Computed values

[PBEsol+DMFT] tetragonal Mn3FeNi2 (P4/mmm, no. 123), -1.5% biaxial strain in the (110) plane: largest screened d-shell local moment in the paramagnetic phase = 3.517 μ_B, largest instantaneous d-shell magnetic moment = 3.674 μ_B
[r²SCAN+D3(BJ)] rhombohedral In2N (R-3m, no. 166), on the lattice of Sc2N: mean NN distance = 2.320 Å, mean bond length between the In site and its 3 nearest neighbours = 2.320 Å
[r²SCAN] LaAlGe (I41md), on the lattice of LaNiGe: mean NN distance = 2.647 Å, mean bond length between the Al site and its 3 nearest neighbours = 2.406 Å
[DFT-LDA] orthorhombic RbTe (Pbam, no. 55), on the lattice of CsTe: calculated bandgap energy = 0.77 eV
[HSE] orthorhombic ordered In0.5Al0.5P0.5Sb0.5 (P2221, no. 17): atomic volume = 27.2 Å³/atom
[DFT-LDA] monoclinic Cs2TlInBr4 (P2/m, no. 10) (remark: doubtful: it includes the strain energy of another functional's geometry): enthalpy of formation = -1.40 eV per atom
[PET-OMat-S (machine-learned potential)] monoclinic ordered Ba0.25Sr0.75HgIn (Pm, no. 6): G_Hill = 14.09 GPa, Hill-averaged Young's modulus = 36.91 GPa, Hill-averaged Poisson ratio = 0.310, polycrystalline longitudinal sound velocity = 2.615 km s⁻¹, polycrystalline shear wave velocity = 1.371 km s⁻¹, Debye characteristic temperature from elastic data = 145.8 K
[DFT-LDA] monoclinic Ga2Si (C2/m, no. 12) (remark: doubtful: it includes the strain energy of another functional's geometry): enthalpy of formation = 0.20 eV per atom
[GGA-PBEsol] MgHfIrGa (F-43m): enthalpy of formation = -0.53 eV per atom
[GGA-PBEsol] monoclinic Mg2V2O7 (C2/m, no. 12), -1% biaxial strain in the (100) plane: atomic volume = 11.9 Å³/atom; vs observed: unstrained Mg2V2O7 (P-1): volume 12.13 Å³/atom (diffraction)
[MS0] In7Al (P-6m2): D(E) averaged from about 0.2 eV below to about 0.2 eV above E_F = 0.447 states/eV per atom
[GGA-PBEsol] hexagonal YZn3N3 (P63/mmc, no. 194): enthalpy of formation = -0.55 eV per atom
[DFT-LDA] 2H graphite (C), +2.4% shear strain between [11-20] and [0001]: E(ε) − E(0) = 0.075 meV/atom, shear component of the stress tensor = 0.117 GPa
[GGA-PBEsol] Ba2CaCl6 (P-62m): atomic volume = 25.6 Å³/atom
[WC] MgSiO3 (R32): electron effective mass m* = 0.38 m0
[r²SCANh] rhombohedral ordered Cd0.75Hg0.25S0.5Se0.5 (R3m, no. 160), +1% biaxial strain in the (10-10) plane: calculated bandgap energy = 1.08 eV
[HSE] tetragonal Sc4Co (I4/m, no. 87), +1% biaxial strain in the (100) plane: atomic volume = 21.0 Å³/atom
[vdW-DF2] tetragonal Ba4Hf3O10 (I4/mmm, no. 139), +0.75% shear strain between [100] and [001]: E(ε) − E(0) = 0.180 meV/atom, shear component of the stress tensor = 0.473 GPa
[SG4] cubic MgYScIn (F-43m, no. 216) (remark: without LO-TO splitting): highest optical phonon frequency at Γ = 238 cm^-1
[GGA-PBEsol] tetragonal RhCu (P4mm, no. 99), on the lattice of PtCu: bulk resistivity × MFP, c direction = 12.19 10⁻¹⁶ Ω m²
[r²SCAN] wurtzite BeO (P63mc, no. 186): unit-cell edge length a = 2.690 Å, c = 4.370 Å, D_calc = 3.032 g/cm³, mean NN distance = 1.643 Å; vs observed: a = 2.693, c = 4.395 Å (bromellite), density 3.02 g/cm³ (bromellite)
[r²SCAN] Ba2Ca3Bi2O2 (P-4m2) (remark: doubtful: the cell and its end members may not have kept one structure): energy of mixing ΔE_mix (reference states: Ba5Bi2O2 and Ca5Bi2O2, both in space group P4/mmm) = 68.03 meV/atom
[SevenNet-l3i5 (machine-learned potential)] tetragonal Ta2Ru (P4/mmm, no. 123): ΔE (vs. I4/mmm phase) = 81.63 meV/atom
[GGA-PBEsol] orthorhombic Mg2LaYZn4In2 (C222, no. 21): K_0 = 67 GPa
[HSE] rhombohedral MgTiN2 (R-3m, no. 166): calculated lowest direct band-gap energy E_dir = 2.587 eV
[r²SCAN] trigonal SrBi2S6 (P-31m, no. 162), +1% uniaxial strain along [1-100]: average transverse strain = -0.406 %
[SevenNet-0 (machine-learned potential)] hexagonal Co5In (P-62m, no. 189): K_0 = 113 GPa
[r²SCAN] tetragonal ordered Hg0.5Zn0.5Te (P-4m2, no. 115), -1.5% biaxial strain in the (001) plane: unit-cell edge length a = 4.404 Å, c = 6.491 Å, D_calc = 6.875 g/cm³, mean NN distance = 2.696 Å, minimum distance from Hg to its nearest neighbors = 2.821 Å, longest Hg–neighbour distance in the first coordination sphere = 2.821 Å
[PBEsol+DMFT] hexagonal VWN2 (P-62m, no. 189): largest screened d-shell local moment in the paramagnetic phase = 0.201 μ_B, largest instantaneous d-shell magnetic moment = 1.708 μ_B, quasiparticle mass renormalisation = 1.196
[r²SCAN+rVV10] monoclinic AlBN2 (Pc, no. 7), +1.5% uniaxial strain along [001], other dimensions held: mean NN distance = 1.575 Å, minimum distance from Al to its nearest neighbors = 1.844 Å, longest Al–neighbour distance in the first coordination sphere = 1.953 Å
[r²SCAN] monoclinic SrAl4S7 (C2/c, no. 15), -2% uniaxial strain along [010]: static dielectric constant = 8.9
[MACE-MPA-0 (machine-learned potential)] rhombohedral Ti6GaC (R-3, no. 148): G_Hill = 41.76 GPa, Hill-averaged Young's modulus = 112.4 GPa, elastic constant C11 = 199.1 GPa, elastic constant C12 = 93.48 GPa, elastic constant C13 = 76.66 GPa, elastic constant C33 = 205.4 GPa